Simulation summary

r²SCAN+rVV10 predicts that Al13AsP10S3 in P3, no. 143 has a volumetric mass density of 2.45 g cm⁻³, an energy above the convex hull of competing phases of 22 meV per atom and a cohesion energy of 4.37 eV/atom.
DFT-r2SCAN predicts that Y12Co35PdB24 in Cmmm (remark: the magnetic order is undecided) has a max. atomic moment of 0.73 μB, a μ0M of 0.00 T, an unsigned degree of spin polarisation at EF of 2 % and an energy advantage of parallel spin alignment over the best alternative arrangement of -16.5 meV per magnetic atom.
DFT-r2SCAN predicts that CaScSiO4(OH) in P212121 (no spin) has a formation enthalpy of -3.05 eV/atom.
r²SCAN+rVV10, against HSE06's band edges gives P substituting for S in In4Se3S in P63mc, no. 186 an ionization energy of the deepest defect level, measured from the nearer band edge of 0.17 eV and a dopant acceptor level above the VBM of 0.17 eV.
DFT-r2SCAN predicts that Ga2S3 in I-4 has a formation enthalpy of -0.81 eV/atom. Experiment gives Ga2S3 (Cc) a formation enthalpy of -516 kJ/mol (298 K, thermochemical tables).
DFT-r2SCAN predicts that a neutral N monovacancy in Sr21B6N20 in P2, no. 3 (nitrogen chemical potential at its upper limit) has an E_form of 0.47 eV.
DFT-r2SCAN gives a (1 1 0)-oriented Ca3ZnO surface in Pm-3m, no. 221 a surface energy σ of 0.73 J/m².
DFT-r2SCAN gives LiCuMgSiO4 in Pc, no. 7 a B0 of 109 GPa.
the study of a defect (r²SCAN, against HSE06's band edges) predicts that Ni substituting for Cu in Cs3AgCu2Te2S in Cmcm, no. 63 has a defect formation energy at mid-gap under the most favorable growth conditions of 0.78 eV.
r²SCAN+rVV10 predicts that KZr6C4Te4 in P2/m has a B0 of 70 GPa.
r²SCAN+rVV10 gives CsSc21As18Te6 in P-31m a magnetization M of 0.00 μB per atom.
DFT-r2SCAN gives a (0 0 1)-oriented Ba6Cu4Sc3InO10Se4 surface in Amm2, no. 38 a surface energy σ of 1.13 J/m².
DD-RSH-CAM with spin-orbit coupling gives Rb3TlF4 in Pm-3m a calculated band gap of 6.92 eV.
DFT-r2SCAN predicts that Rh2Ag3Zn3 in Pmma, no. 51 has a volumetric mass density of 10.11 g cm⁻³, an energy above the convex hull of competing phases of 50 meV per atom, a cohesion energy of 3.20 eV/atom and a DOS at EF of 0.34 per eV per atom.
DFT-r2SCAN predicts that Rb2Co3Ga13 in Pmma, no. 51 has a B0 of 54 GPa.
DFT-HSE06 gives Rb4BaSrTh2O8 in C2/m a calculated Eg (with SOC) of 4.16 eV.
DFT-r2SCAN predicts that a (20-23)-oriented α-manganese arsenide surface has a surface energy σ of 0.87 J/m².
r²SCAN+rVV10 predicts that Rb2SiSb2 in Ibam, no. 72 has an atomic volume of 38.5 Å3/atom.
DFT-r2SCAN gives a (1 0 2)-oriented SrCoGa6 surface in P4/mmm, no. 123 (without spin polarization) a surface energy σ of 0.95 J/m².
DFT-HSE06 gives NaZn3GaS5 in P212121, no. 19 a calculated minimum direct band gap of 3.39 eV.
r²SCAN+U gives Ba6Cm2Mo3O18 in P-1, no. 2 a B0 of 105 GPa.
DFT-r2SCAN predicts that InZr3N2 in P63/mmc, no. 194 has a lowest E_f (antisite pair) of 3.28 eV.
DFT-r2SCAN gives InAlN2 in Pmc21, no. 26 a formation enthalpy of -0.83 eV/atom.
r²SCAN+rVV10 gives RhTl in P4/mmm a formation enthalpy of 0.05 eV/atom.
DFT-r2SCAN gives CaGeB2O6 in C2/c, no. 15 a magnetization M of 0.00 μB per atom.
DFT-r2SCAN predicts that AlRhF6 in R32 has a magnetization M of 0.00 μB per atom.
DFT-r2SCAN predicts that Al24ZrGe4TcO48 in P2 (remark: the magnetic order is undecided) has a magnetization M of 0.04 μB per atom.
r²SCAN+rVV10 gives Si3O3(PO4)2 in P1 an atomic volume of 13.0 Å3/atom.
r²SCANh gives Mg5HfNb5BO21 in Cc, no. 9 a calculated band gap of 4.13 eV.
r²SCAN+U predicts that the O self-interstitial in Sr5Mn5O13 in P4/m, no. 83 has an O–host binding energy for a single guest atom of 1.43 eV, a volume occupied by a single inserted O atom of -1.8 Å^3, a M_tot(host cell + one O atom) − M_tot(host cell) of 0.00 μB and a magnitude of the relaxation volume of a single O interstitial of 1.8 Å^3.
r²SCAN+rVV10 gives Cu4Sn3Sb in P3m1, no. 156 (element: Sn) a site-to-site spread in ¹¹⁹Sn isomer shift (δ_max − δ_min) of 0.13 mm/s and a peak separation of the ¹¹⁹Sn quadrupole doublet of 0.82 mm/s.
DFT-r2SCAN predicts that Mg3CdS4 in Pm-3m, no. 221 has a formation enthalpy of -1.42 eV/atom.